Simulation summary

silver copper tin antimonide Ag4Cu5Sn2Sb in Cm, (001)-plane biaxial strain: -1.5%
functional: GGA-PBEsol
cell volume per atom: 15.8 A^3/atom

L12 Ni3Mn
functional: MEAM (force field)
cell volume per atom: 11.3 A^3/atom
experimental value: volume 11.60 Å³/atom (diffraction)

CuPt-type CuGaS2
functional: LDA
cell volume per atom: 16.7 A^3/atom
experimental value: CuGaS2 (I-42d): volume 18.72 Å³/atom (diffraction)

GeSi4C in P3m1, (0001)-plane biaxial strain: +2%
functional: MACE-MPA-0 (machine-learned potential)
cell volume per atom: 17.9 A^3/atom

Ca-In-Sn compound CaIn2Sn in P4/mmm
functional: PET-OMAD-S (machine-learned potential)
cell volume per atom: 25.1 A^3/atom

Fe2Pt3Pd3 in P-4m2
functional: PET-OMat-S (machine-learned potential)
cell volume per atom: 14.8 A^3/atom

Sn3SiO8 in Immm
functional: MACE-MPA-0 (machine-learned potential)
cell volume per atom: 11.4 A^3/atom

Ga5P2As2Sb in I-4m2, (001)-plane biaxial strain: +1.2%
functional: GFN1-xTB (tight binding)
cell volume per atom: 24.6 A^3/atom

δ-TaN in Fm-3m
functional: r²SCAN
cell volume per atom: 10.6 A^3/atom
experimental value: TaN (P6/mmm): volume 11.28 Å³/atom (diffraction)

Sn2GeSi7 in Imm2
functional: GFN1-xTB (tight binding)
cell volume per atom: 24.0 A^3/atom

CdHgBr4 in P-4m2, +1.5% biaxial strain in the (001) plane
functional: LDA
cell volume per atom: 30.3 A^3/atom

WMo3Te8 in P-6m2, -2% uniaxial strain along [11-20]
functional: LDA
cell volume per atom: 24.1 A^3/atom

SnGe3 in P-3m1, +0.8% biaxial strain in the (0001) plane
functional: RPBE
cell volume per atom: 28.0 A^3/atom

lithium copper sulfide Li2CuS2 in P-4m2, P-4m2 ordered phase, 100% dissimilar pairs
functional: vdW-DF2
cell volume per atom: 19.0 A^3/atom

CuNi3Sn2Bi in Cm, +1% uniaxial strain along [001]
functional: GGA-PBE
cell volume per atom: 17.8 A^3/atom

indium gallium phosphide InGa2P3 in Imm2, (001)-plane biaxial strain: +1%
functional: GGA-PBEsol
cell volume per atom: 21.9 A^3/atom

hafnium zirconium niobium oxide HfZr2NbO8 in Pmm2
functional: GGA-PBEsol
cell volume per atom: 10.8 A^3/atom

SrZnO2 in P4/mmm
functional: GGA-PBEsol
cell volume per atom: 13.7 A^3/atom
experimental value: SrZnO2 (Pnma): volume 13.90 Å³/atom (diffraction)

Ni-Cu-Al compound Ni2Cu3Al3 in C2/m
functional: EAM (force field)
remark: doubtful: it relaxed to a cell whose proportions differ from the given one's by over 8%
cell volume per atom: 13.4 A^3/atom

Pb2SiGe3 in P3m1
functional: GGA-PBEsol
cell volume per atom: 27.7 A^3/atom

GeSiC2 in P3m1
functional: r²SCAN
cell volume per atom: 11.1 A^3/atom

Co2NiSi6 in Immm
functional: GGA-PBEsol
cell volume per atom: 12.6 A^3/atom

cubic perovskite PbTiO3, optimized from Pm-3m input geometry
functional: GGA-PBEsol
cell volume per atom: 12.0 A^3/atom
experimental value: PbTiO3 (P4mm): volume 12.63 Å³/atom (diffraction)

SiGe in P21/m, -2% biaxial strain in the (001) plane
functional: MACE-MPA-0 (machine-learned potential)
cell volume per atom: 21.2 A^3/atom

PbGeCSe in P3m1
functional: rev-vdW-DF2
cell volume per atom: 20.0 A^3/atom

indium gallium zinc oxide InGaZnO4 in R3m, (0001)-plane biaxial strain: -1%
functional: PET-OMAD-S (machine-learned potential)
cell volume per atom: 11.6 A^3/atom

ScAl4BN6 in P3m1
functional: PET-OMat-S (machine-learned potential)
cell volume per atom: 10.5 A^3/atom

beryllium cadmium oxide Be3CdO4 in Amm2
functional: MACE-MPA-0 (machine-learned potential)
cell volume per atom: 9.8 A^3/atom

cadmium beryllium nitride CdBe2N2 in P-3m1
functional: PET-MAD-S 1.6 (machine-learned potential)
cell volume per atom: 8.9 A^3/atom

In3Sb3SeTe8 in Cm
functional: PET-OMat-S+D3(BJ) (machine-learned potential)
cell volume per atom: 30.0 A^3/atom

thorium copper germanide ThCu2Ge2 in P4/nmm
functional: GGA-PBEsol
cell volume per atom: 17.1 A^3/atom

LiGaSTe in Fmmm, at 1 GPa
functional: GGA-PBEsol
cell volume per atom: 19.4 A^3/atom